In experiments on Mg2GeO4 (spinel, Fd-3m), the optical gap is 5.1 eV (film, spectroscopic ellipsometry). According to DD-r2SCANH, Mg2GeO4 (I-42d) has a calculated smallest direct gap of 7.027 eV. At the WC level, orthorhombic Zn3Pb2S2Se3 (Imm2, no. 44) shows a calculated smallest direct gap of 0.981 eV. As measured, Al3Ga2N5 (alloy, P63mc) has a band gap of 5.0 eV (film, 10 K, band-edge photoluminescence peak). At the mBJ level, orthorhombic Al3Ga2N5 (Imm2, no. 44) (strained +4.5% in shear between [001] and [100]) shows a calculated smallest direct gap of 4.047 eV. At the PBE0-1/3 level, monoclinic InHgAgTe3 (Cm, no. 8) shows a calculated smallest direct gap of 1.404 eV. According to rev-vdW-DF2, trigonal PbCa2Cl6 (P-31m, no. 162) ((0001) in-plane biaxial strain of +1.5%, no out-of-plane cell relaxation) has a calculated smallest direct gap of 3.918 eV. According to HSE06, anhydrous phase B (Mg14Si5O24) has a calculated smallest direct gap of 6.774 eV. At the HSEsol level, monoclinic GaSr2SiAs (P2_1/m, no. 11) shows a calculated smallest direct gap of 0.862 eV. At the MS-PBEl level, La3YLu2O9 (P3m1) shows a calculated smallest direct gap of 4.237 eV.